- cubic ThFe4As12 (space group Im-3): r2SCAN meta-GGA volume per atom 16.7 Å³/atom
- monoclinic AgHgI (space group Pm): r2SCAN+rVV10 volume per atom 29.8 Å³/atom
- triclinic C17H15NO4 (space group P-1): r2SCAN+rVV10 volume per atom 9.1 Å³/atom
- rhombohedral K6PaO6 (space group R-3): r2SCAN meta-GGA volume per atom 19.4 Å³/atom
- orthorhombic Sc3AlN (space group Cmmm): r2SCAN meta-GGA volume per atom 17.3 Å³/atom
- Cs4KReO6 (space group C2/m): r2SCAN meta-GGA volume per atom 21.0 Å³/atom
- tetragonal V3Mo5 (space group P4/mmm): r2SCAN meta-GGA volume per atom 14.6 Å³/atom
- trigonal Ba3CeFe2O8 (space group P-3m1): r2SCAN+U volume per atom 17.0 Å³/atom
- orthorhombic Ra3Am2O5Te (space group Pmmm): r2SCAN meta-GGA volume per atom 23.4 Å³/atom
- RbTlF2 (space group Pmc21): r2SCAN meta-GGA volume per atom 22.1 Å³/atom
- tetragonal Ga2SbSe4 (space group P4/nnc): r2SCAN+rVV10 volume per atom 26.3 Å³/atom
- rhombohedral zinc hexafluorosilicate (space group R-3): r2SCAN meta-GGA volume per atom 11.0 Å³/atom
- orthorhombic copper(II) fluoride (space group Pnma): r2SCAN+U volume per atom 11.7 Å³/atom [measured: CuF2 (P21/c): volume 11.45 Å³/atom (diffraction)]
- Hf3NiRu2 (space group P4/mmm): r2SCAN meta-GGA volume per atom 16.6 Å³/atom
- MgAu8Ga2 (space group P-1): r2SCAN meta-GGA volume per atom 17.6 Å³/atom
- hexagonal TiRuSi (space group P-62m): r2SCAN meta-GGA volume per atom 14.2 Å³/atom [measured: TiRuSi (Ima2): volume 14.16 Å³/atom (diffraction)]
- tetragonal Pt7AlSi2 (space group I4/mmm): r2SCAN meta-GGA volume per atom 15.2 Å³/atom
- rhombohedral Ca2Ni17 (space group R-3m): r2SCAN meta-GGA volume per atom 12.4 Å³/atom
- TlZrH2Cl8 (space group C2/m): r2SCAN+rVV10 volume per atom 24.9 Å³/atom
- orthorhombic CeOs2B2 (space group Fddd): r2SCAN meta-GGA volume per atom 14.9 Å³/atom
- tetragonal MnPd3Cu4 (space group I4/mmm): r2SCAN meta-GGA volume per atom 13.2 Å³/atom
- monoclinic Na2InPuBr8 (space group P2/m): r2SCAN+U volume per atom 32.4 Å³/atom
- rhombohedral Li2Pt3Sb2 (space group R3m): r2SCAN meta-GGA volume per atom 17.3 Å³/atom
- FeSbTe (space group Pmn21): r2SCAN meta-GGA volume per atom 21.4 Å³/atom